## ZrGeSiN4 [I212121]
GGA-PBEsol results
hole mass (harmonic mean over directions): 0.940 m_e

## Li₄NbO₄ [I4/m]
GGA-PBE results
volume: 11.1 Å³ per atom

## LaAu [Cmcm]
GGA-PBEsol results
volume: 26.6 Å³ per atom

## cubic perovskite SrNbO₃, ε_[110] = -1.5%, uniaxial
GGA-PBE results
lowest optical phonon at the zone centre (negative if imaginary): 77.56 cm⁻¹

## AlAs, uniaxial ε_[111] = -3%, ε_⊥ = 0
GW (G₀W₀@PBE) results
calculated band gap: 1.86 eV
measured: unstrained AlAs (F-43m): band gap = 2.17 eV (300 K)

## HfSnTi₂O₈ [P2]
GGA-PBEsol results
remark: doubtful
hole mass (harmonic mean over directions): 2.622 m_e

## CoNiAl₂ [Pmm2], ε_[001] = +0.5%, uniaxial
GGA-PBE results
lattice constant a: 2.696 Å
lattice constant b: 3.640 Å
lattice constant c: 5.072 Å
density: 5.723 g/cm³
mean distance to the nearest neighbour: 2.455 Å
shortest distance from Al to its first shell of neighbours: 2.448 Å

## ScNO4 [I41/amd]
MACE-MPA-0 (machine-learned potential) results
elastic constant C11: 94.08 GPa
elastic constant C12: 54.13 GPa
elastic constant C13: 97.02 GPa
elastic constant C33: 410.5 GPa
elastic constant C44: -9.23 GPa

## GeSb2SeTe3, sheet, -1.5% biaxial strain in its plane
revPBE results
remark: doubtful
ionization potential: 4.81 eV

## GaAl₂NAs₂ [P3m1]
WC results
volume: 18.7 Å³ per atom

## h-BN [P63/mmc], -1.5% uniaxial strain along [1-100]
DFT-LDA results
volume: 8.7 Å³ per atom
measured: unstrained BN (P63/mmc): volume = 9.04 Å³/atom (diffraction)

## TiTe₂, two-dimensional crystal
HSEsol results
calculated band gap: 0.00 eV

## ordered Si₀.₅Ge₀.₂₅Sn₀.₂₅ [P3m1], +2.4% (11-20) biaxial strain, out-of-plane dimension fixed
rSCAN results
density of states within about 0.2 eV of the Fermi level: 0.180 states/eV per atom

## galena (PbS) [Fm-3m], +1.5% uniaxial strain along [001], other dimensions held
GW (G₀W₀@PBE) results
calculated smallest direct gap: 0.680 eV
measured: unstrained PbS (rocksalt, Fm-3m): smallest direct gap = 0.41 eV (300 K, direct)

## Ru₂Cu₃Al₃ [P-6m2]
MACE-MPA-0 (machine-learned potential) results
formation energy: -0.15 eV per atom

## Ru₂Pt [P6₃/mmc], lattice parameters set to Ru₂Ni values
LDA (VWN) results
density of states within about 0.2 eV of the Fermi level: 0.968 states/eV per atom